Simulation summary

compound & functional & lattice thermal conductivity along a at 300 K by the Boltzmann equation in r2SCAN [W/(m K)] & lattice thermal conductivity along b at 300 K by the Boltzmann equation in r2SCAN [W/(m K)] & lattice thermal conductivity along c at 300 K by the Boltzmann equation in r2SCAN [W/(m K)] & free path beyond which half of the heat is carried at 300 K by the Boltzmann equation in r2SCAN [nm] & mean lattice thermal conductivity with one isotope of each element at 300 K by the Boltzmann equation in r2SCAN [W/(m K)] & share of the heat-carrying phonons' scattering that is by four-phonon collisions at 300 K by the Boltzmann equation in r2SCAN [%] & experiment \\
\hline
cubic boron monophosphide & r2SCAN & 469.91 & 469.91 & 469.91 & 632.1 & 523.36 & 2.0 & thermal conductivity = 4.6 W/(cm K) (zincblende), thermal conductivity = 490 W/(m K) (295 K, time-domain thermoreflectance) \\